Simulation summary

According to PET-OMat-S (machine-learned potential), RhPd8 (I4/mmm) has a V/N of 15.2 Å3/atom.

At the HSE06 level, ScRhGe (P-62m) shows a V/N of 16.3 Å3/atom.

At the SevenNet-l3i5 (machine-learned potential) level, MoPd3Se8 (R-3) shows a V/N of 20.3 Å3/atom.

According to PBEsol, Ga2STe2 (Cm) has a V/N of 27.9 Å3/atom.

At the r2SCAN level, ordered LuSe0.75S0.25 (Pm-3m) shows a V/N of 21.4 Å3/atom.

At the SevenNet-0 (machine-learned potential) level, BaMgBi2 (P4/nmm) shows a V/N of 35.7 Å3/atom.

At the MACE-MPA-0 (machine-learned potential) level, Ti4TaRu5 (P4/mmm) shows a V/N of 14.8 Å3/atom.

Experimentally, Fe2O3 (R-3c) has a volume of 10.06 Å³/atom (diffraction). At the MACE-MPA-0 (machine-learned potential) level, Rh2O3(II)-type iron sesquioxide shows a V/N of 10.5 Å3/atom.

At the PBEsol level, Rh3NiGa2 (P4/mmm) shows a V/N of 13.0 Å3/atom.

At the BEEF-vdW level, Hf3Ga3AlTl5 (F222) shows a V/N of 21.7 Å3/atom.

At the OFR2 level, InAl3As2P2 (Pmm2) shows a V/N of 22.7 Å3/atom.

At the SevenNet-l3i5 (machine-learned potential) level, Sb2Ge2O7 (C2/m) shows a V/N of 14.6 Å3/atom.